Computed values

cubic Al2Mg6N [Fm-3m] | HSE | density of states within about 0.2 eV of the Fermi level: 0.385 states/eV per atom
orthorhombic Mg2CaSe3 [Immm] | MACE-MPA-0 (machine-learned potential) | volume: 22.8 Å³/atom
AgCuAl2Te4 [I-4], +3% biaxial strain in the (100) plane, other dimensions held | r²SCAN (remark: doubtful) | mean electronic relative permittivity: 8.241 | long-wavelength refractive index (mean over directions): 2.871
monoclinic PbCa2Cl6 [C2/m] | r2SCAN+rVV10 | volume: 26.9 Å³/atom
tetragonal zinc aluminum selenide [P-42m] | HSE | calculated band gap: 3.09 eV; vs observed: ZnAl2Se4 (I-4): band gap = 3.52 eV (at 13 K, by optical spectroscopy, on a single crystal)
hexagonal Al3AuLa3Si2 [P-62m] | MS1 | density of states within about 0.2 eV of the Fermi level: 0.438 states/eV per atom
trigonal VPbAsO6 [P312] | TASK (remark: doubtful) | mean electron effective mass: 1.54 m_e
rhombohedral Ga3In4P3As4 [R3m], uniaxially strained by +3% along [0001], zero transverse strain | r²SCAN | energy relative to the unstrained cell: 9.217 meV/atom | uniaxial stress, positive in tension: 3.870 GPa